Computed values

At the MACE-MPA-0 (machine-learned potential) level, ordered Ta$_{0.5}$Nb$_{0.5}$P [R-3m] shows an elastic stiffness coefficient c$_{44}$ of 152.0 GPa, a Poisson's ratio (Hill) of 0.289, a longitudinal sound velocity v$_l$ (polycrystalline) of 5.543 km s⁻¹, a S-wave velocity of the polycrystalline material of 3.019 km s⁻¹ and a Debye temperature from elastic wave velocities of 406.3 K.
According to PET-OMat-S (machine-learned potential), Ti6GaSn [P-6m2] has an elastic stiffness coefficient c$_{44}$ of 46.01 GPa.
According to SevenNet-0 (machine-learned potential), ordered Mg$_{0.5}$Zn$_{0.5}$S [P4/mmm] has an elastic stiffness coefficient c$_{44}$ of 46.79 GPa, a Poisson's ratio (Hill) of 0.289, a longitudinal sound velocity v$_l$ (polycrystalline) of 5.802 km s⁻¹, a S-wave velocity of the polycrystalline material of 3.160 km s⁻¹ and a Debye temperature from elastic wave velocities of 405.6 K.
At the MACE-MPA-0 (machine-learned potential) level, ordered Sn$_{1.25}$Ge$_{0.75}$C [P3m1] shows an elastic stiffness coefficient c$_{44}$ of 3.79 GPa.
At the PET-MAD-S 1.6 (machine-learned potential) level, cadmium mercury zinc sulfide (CdHgZn$_2$S$_4$) [P3m1] shows an elastic stiffness coefficient c$_{44}$ of 17.18 GPa, a Poisson's ratio (Hill) of 0.354, a longitudinal sound velocity v$_l$ (polycrystalline) of 4.191 km s⁻¹, a S-wave velocity of the polycrystalline material of 1.992 km s⁻¹ and a Debye temperature from elastic wave velocities of 236.2 K.
According to MACE-MPA-0 (machine-learned potential), silver tantalum niobium oxide (Ag$_2$TaNbO$_6$) [R3] has an elastic stiffness coefficient c$_{44}$ of 29.65 GPa, a Poisson's ratio (Hill) of 0.357, a longitudinal sound velocity v$_l$ (polycrystalline) of 4.787 km s⁻¹, a S-wave velocity of the polycrystalline material of 2.259 km s⁻¹ and a Debye temperature from elastic wave velocities of 324.5 K.
According to DFT (r2SCAN), vanadium silicide (VSi) [Fm-3m] has an elastic stiffness coefficient c$_{44}$ of 0.90 GPa and a Poisson's ratio (Hill) of 0.414.
According to DFT-PBE, cubic perovskite rubidium lead triiodide has an elastic stiffness coefficient c$_{44}$ of 2.95 GPa, a Poisson's ratio (Hill) of 0.318, a longitudinal sound velocity v$_l$ (polycrystalline) of 2.318 km s⁻¹, a S-wave velocity of the polycrystalline material of 1.199 km s⁻¹ and a Debye temperature from elastic wave velocities of 106.9 K.
At the PET-OMat-S+D3(BJ) (machine-learned potential) level, In3Ga2AlP6 [P3m1] shows an elastic stiffness coefficient c$_{44}$ of 30.70 GPa, a Poisson's ratio (Hill) of 0.282, a hardness (Vickers, empirical estimate) of 5.529 GPa, a longitudinal sound velocity v$_l$ (polycrystalline) of 5.346 km s⁻¹, a S-wave velocity of the polycrystalline material of 2.944 km s⁻¹ and a Debye temperature from elastic wave velocities of 344.4 K.
At the WC level, wurtzite indium(III) nitride (remark: doubtful) shows an elastic stiffness coefficient c$_{44}$ of 39.92 GPa, a Poisson's ratio (Hill) of 0.332, a hardness (Vickers, empirical estimate) of 6.950 GPa, a longitudinal sound velocity v$_l$ (polycrystalline) of 5.215 km s⁻¹, a S-wave velocity of the polycrystalline material of 2.614 km s⁻¹ and a Debye temperature from elastic wave velocities of 347.3 K. As measured, it has a Vickers hardness of 11.2 GPa and a Debye temperature of 660 K (298 K). As measured, InN (P63mc) has a C44 of 55 GPa (film, grazing-incidence inelastic x-ray scattering).
At the PET-MAD-S 1.6 (machine-learned potential) level, zinc cadmium mercury selenide (Zn$_2$Cd$_2$HgSe$_5$) [P3m1] shows an elastic stiffness coefficient c$_{44}$ of 15.53 GPa.
At the PW91 level, magnesium tin nitride [R3m] shows an elastic stiffness coefficient c$_{44}$ of 43.82 GPa, a Poisson's ratio (Hill) of 0.289, a longitudinal sound velocity v$_l$ (polycrystalline) of 6.082 km s⁻¹, a S-wave velocity of the polycrystalline material of 3.314 km s⁻¹ and a Debye temperature from elastic wave velocities of 447.3 K.
According to PET-OMat-S (machine-learned potential), hafnium tantalum carbide (HfTa$_5$C$_6$) [P-3m1] has an elastic stiffness coefficient c$_{44}$ of 217.1 GPa, a Poisson's ratio (Hill) of 0.244, a longitudinal sound velocity v$_l$ (polycrystalline) of 6.231 km s⁻¹, a S-wave velocity of the polycrystalline material of 3.625 km s⁻¹ and a Debye temperature from elastic wave velocities of 531.9 K.
At the SevenNet-l3i5+D3(BJ) (machine-learned potential) level, ordered AlAs$_{0.75}$P$_{0.25}$ [P3m1] shows an elastic stiffness coefficient c$_{44}$ of 26.15 GPa, a Poisson's ratio (Hill) of 0.322, a hardness (Vickers, empirical estimate) of 4.844 GPa, a longitudinal sound velocity v$_l$ (polycrystalline) of 5.967 km s⁻¹, a S-wave velocity of the polycrystalline material of 3.060 km s⁻¹ and a Debye temperature from elastic wave velocities of 364.0 K.
At the PET-OMat-S (machine-learned potential) level, the Lu-Pt compound LuPt$_5$ [P6/mmm] shows an elastic stiffness coefficient c$_{44}$ of 68.01 GPa, a Poisson's ratio (Hill) of 0.333, a longitudinal sound velocity v$_l$ (polycrystalline) of 3.992 km s⁻¹, a S-wave velocity of the polycrystalline material of 1.996 km s⁻¹ and a Debye temperature from elastic wave velocities of 253.6 K.
According to DFT-PBE, GaAlBi2 [R3m] has an elastic stiffness coefficient c$_{44}$ of 18.93 GPa, a Poisson's ratio (Hill) of 0.263, a longitudinal sound velocity v$_l$ (polycrystalline) of 3.220 km s⁻¹, a S-wave velocity of the polycrystalline material of 1.827 km s⁻¹ and a Debye temperature from elastic wave velocities of 186.8 K.
According to SevenNet-0 (machine-learned potential), gadolinium manganese aluminum arsenide (GdMn$_2$AlAs) [I4mm] has an elastic stiffness coefficient c$_{44}$ of 38.29 GPa and a Poisson's ratio (Hill) of 0.374.
At the MACE-MPA-0 (machine-learned potential) level, cristobalite-type boron orthophosphate shows an elastic stiffness coefficient c$_{44}$ of 62.95 GPa, a Poisson's ratio (Hill) of 0.102, a longitudinal sound velocity v$_l$ (polycrystalline) of 7.207 km s⁻¹, a S-wave velocity of the polycrystalline material of 4.800 km s⁻¹ and a Debye temperature from elastic wave velocities of 701.0 K.
According to PET-OMat-S (machine-learned potential), CFe$_4$GeTi$_2$ [R-3m] has an elastic stiffness coefficient c$_{44}$ of 71.62 GPa.
At the PBE+D3(BJ) level, InTe [P63/mmc] (on the lattice of InSe) (remark: doubtful) shows an elastic stiffness coefficient c$_{44}$ of 14.89 GPa and a Poisson's ratio (Hill) of 0.359.
According to MACE-MPA-0 (machine-learned potential), copper vanadium sulfide (CuVS$_2$) [P-3m1] (remark: not the ground state) has an elastic stiffness coefficient c$_{44}$ of 22.88 GPa, a Poisson's ratio (Hill) of 0.346, a longitudinal sound velocity v$_l$ (polycrystalline) of 4.655 km s⁻¹, a S-wave velocity of the polycrystalline material of 2.256 km s⁻¹ and a Debye temperature from elastic wave velocities of 309.7 K.
According to MACE-MPA-0 (machine-learned potential), the Ti-W-Nb-Co compound TiWNbCo$_9$ [P4mm] has an elastic stiffness coefficient c$_{44}$ of 145.1 GPa.
According to SevenNet-0+D3(BJ) (machine-learned potential), ordered Mg$_{0.5}$Cd$_{0.5}$S [R3m] has an elastic stiffness coefficient c$_{44}$ of 15.32 GPa, a Poisson's ratio (Hill) of 0.362, a longitudinal sound velocity v$_l$ (polycrystalline) of 4.836 km s⁻¹, a S-wave velocity of the polycrystalline material of 2.246 km s⁻¹ and a Debye temperature from elastic wave velocities of 262.2 K.
According to DFT (LDA), rutile stannic oxide [P4$_2$/mnm] has an elastic stiffness coefficient c$_{44}$ of 93.75 GPa and a Poisson's ratio (Hill) of 0.307. As measured, SnO2 (P42/mnm) has a C44 of 103.7 GPa (single crystal) and a Poisson's ratio of 0.29 (298 K).